[PET-OMat-S (machine-learned potential)] aluminium nitride, -1.6% strain applied along the [0001] axis: volume = 10.5 Å^3/atom; vs expt.: unstrained AlN (P63mc): volume = 10.43 Å³/atom (diffraction)
[CHGNet 0.3.0 (machine-learned potential)] Sn2CoMnO6 [R3, no. 146], +1.5% (0001) biaxial strain (remark: not the ground state): volume = 12.2 Å^3/atom
[PET-MAD-S 1.6 (machine-learned potential)] Al2AsN [P4/mmm, no. 123], -3% strain applied along the [100] axis: volume = 13.3 Å^3/atom
[PBE+D3] ordered Si0.75Ge0.25O2 [C2, no. 5]: volume = 14.0 Å^3/atom
[PBE] BiInCu6 [Pmm2, no. 25], +3% (001) biaxial strain: volume = 15.8 Å^3/atom
[PBE] Ga10Co3Sc2 [P4/mbm, no. 127]: volume = 15.4 Å^3/atom
[PBEsol] TaWSi2 [R-3m]: volume = 16.1 Å^3/atom
[WC] AlTi4N3 [P6_3/mmc, no. 194], -2% (0001) biaxial strain: volume = 10.9 Å^3/atom; vs expt.: unstrained AlTi4N3 (P63/mmc): volume = 11.33 Å³/atom (diffraction)
[BLYP] MgLiP [P4/nmm, no. 129]: volume = 19.8 Å^3/atom
[PBEsol] InGaNAs [P3m1], +2% uniaxial strain along [0001]: volume = 19.0 Å^3/atom
[LDA] ordered Cd0.25Zn0.75S [P3m1, no. 156], +0.75% (10-10) biaxial strain: volume = 20.4 Å^3/atom
[SevenNet-l3i5 (machine-learned potential)] Sb2TaReO8 [I-4, no. 82]: volume = 13.0 Å^3/atom
[LDA+SOC] Na2S [Fm-3m], at 4 GPa: volume = 19.7 Å^3/atom; vs expt.: Na2S (Fm-3m) at ambient pressure: volume = 23.39 Å³/atom (diffraction)
[PET-OMat-S (machine-learned potential)] hcp columbium [P6_3/mmc, no. 194]: volume = 18.9 Å^3/atom; vs expt.: Nb (Im-3m): volume = 18.07 Å³/atom (diffraction)
[PBEsol] 1T-LiTiS2 [P-3m1]: volume = 15.3 Å^3/atom; vs expt.: volume = 16.03 Å³/atom (diffraction)
[PBE] RuNiGe4 [R-3m]: volume = 16.9 Å^3/atom